| compound | space group | system | method | remark | result | lab value |
|---|---|---|---|---|---|---|
| Ti6AuIn | Pm-3 | (312) surface | PBEsol | - | work function 3.7 eV | - |
| CdAsP | I212121 | - | G0W0 with spin-orbit coupling | - | computed band gap 1.2 eV | - |
| Zr$_3$NiH | No. 63 | - | Meep, on r2SCAN | - | wire-grid extinction ratio at 193 nm 13.9 dB; wire-grid transmittance at 193 nm 26 % | - |
| antiperovskite Sr$_3$BiN | - | - | r2SCAN+rVV10 | - | net moment 0.0 μB per atom | - |
| Ti$_3$O$_3$N$_2$ | No. 63 | - | r2SCAN | - | static permittivity 40 | - |
| ScInSe2 | R-3m | - | r2SCAN with independent particles and HSE06's gap, where absorption reaches 1 per μm | by direct transitions alone, 1.48 eV above the indirect gap | photon energy at which absorption reaches 1 per μm 2.02 eV | - |
| reidite (ZrSiO4) | I41/a | - | r2SCAN | - | volume 10 Å³ per atom | volume 10.09 Å³/atom (diffraction) |
| β-GaSe | No. 194 | temperature: 300, bands: hse06, carriers: holes, doping: 19 | perturbation theory (r2SCAN) | - | electronic permittivity, as AMSET was given it 6.8 | - |
| LiPF$_6$ | No. 148 | - | r2SCAN+rVV10 | - | shear modulus 26 GPa; Young's modulus 61 GPa | - |
| ZnGaAlS4 | I-4 | - | HSE06 | - | computed band gap 4.1 eV | - |
| Rb$_2$PtO$_2$ | No. 71 | - | r2SCAN | - | energy of formation -1.1 eV per atom | - |
| Ca3ErPd4 | P4/mmm | - | r2SCAN | - | resistivity at 300 K of a square wire 8 nm wide in r2SCAN, with any correction for spin-orbit coupling 14.9 μΩ cm; Drude lifetime of the electrons at 300 K in r2SCAN, with any correction for spin-orbit coupling 22.9 fs; phonon-limited resistivity at 77 K by Ziman's formula in r2SCAN, with any correction for spin-orbit coupling 1.96 μΩ cm; plasma energy in r2SCAN 4.85 eV; rise of the phonon-limited resistivity with temperature at 300 K in r2SCAN, with any correction for spin-orbit coupling 0.343 % per K; ratio of the highest to the lowest resistivity by direction in r2SCAN, with any correction for spin-orbit coupling 1.25 | - |
| Ti3GaN | Cmcm | - | r2SCAN | - | resistivity at 300 K of a square wire 8 nm wide in r2SCAN, with any correction for spin-orbit coupling 20.6 μΩ cm; Drude lifetime of the electrons at 300 K in r2SCAN, with any correction for spin-orbit coupling 11.7 fs; phonon-limited resistivity at 77 K by Ziman's formula in r2SCAN, with any correction for spin-orbit coupling 2.73 μΩ cm; plasma energy in r2SCAN, with any correction for spin-orbit coupling 3.73 eV; rise of the phonon-limited resistivity with temperature at 300 K in r2SCAN, with any correction for spin-orbit coupling 0.410 % per K; ratio of the highest to the lowest resistivity by direction 6.72 | - |
| Sr3MgPd | Cm | - | r2SCAN | - | density 3.37 g/cm³; energy above competing phases 75 meV/atom; cohesive energy 2.49 eV/atom; states at Fermi level 0.72 per eV per atom | - |
| YPdPb | No. 189 | - | r2SCAN | - | energy of formation -0.8 eV per atom | - |
| CuGa$_5$Se$_8$ | No. 111 | - | r2SCAN | - | density 5.18 g/cm³; energy above competing phases 2 meV/atom; cohesive energy 3.40 eV/atom | - |